SrPbW2O8 (I-4) / PET-MAD-S 1.6 (machine-learned potential) / min. optical phonon freq. at Γ (imag. as negative) 62.03 cm-1
ScVSb (I4/mmm) / PET-MAD-S 1.6 (machine-learned potential) / average volume per atom 19.6 Å3/atom
Ag2Mo2O7 (P-1), +1% biaxial strain in the (100) plane / GGA-PBEsol / computed minimum vertical band gap 1.323 eV [lab value: unstrained Ag2Mo2O7 (P-1): smallest direct gap 2.71 eV (diffuse reflectance)]
CsNa2P (Fm-3m) / r²SCAN (remark: without LO-TO splitting) / top zone-centre optical mode 135 cm-1
Mg3Y4Ga (P4/mmm), +4.5% biaxial strain in the (001) plane / AM05 / average DOS within approximately ±0.2 eV of the Fermi level 1.092 states/eV per atom
orthorhombic Ta3N5 / GLLB-SC (remark: doubtful) / hole eff. mass (directional harmonic avg.) 0.621 m_e
MnS2 (Fmm2) / rev-vdW-DF2 (remark: doubtful: it relaxed to a cell whose proportions differ from the given one's by over 8%) / magnetic moment per atom 0.34 μB per atom
CrNi5Cu2 (I4/mmm) / GGA-PBEsol / average DOS within approximately ±0.2 eV of the Fermi level 1.136 states/eV per atom / spin polarization near the Fermi level 27.52 % / shear modulus (VRH average) 96.51 GPa / polycrystalline Young's modulus (Hill) 252.1 GPa / C11 301.0 GPa / C12 170.5 GPa
Ru2NiCu2Al5 (Cm) / HSE / average DOS within approximately ±0.2 eV of the Fermi level 0.308 states/eV per atom
VS2 (Pa-3) / LDA (remark: doubtful: this method may have relaxed the cell to another structure than the given one) / magnetic moment per atom 0.42 μB per atom
PtCo3Ga4 (R3) / GGA-PBEsol / formation energy per atom -0.34 eV atom⁻¹
BaAg2GeSe3S (Cm), -1.5% biaxial strain in the (010) plane / r²SCAN / maximum first-shell bond length around silver 2.757 Å / lattice strain Δd/d0 of the (010) planes 1.258 %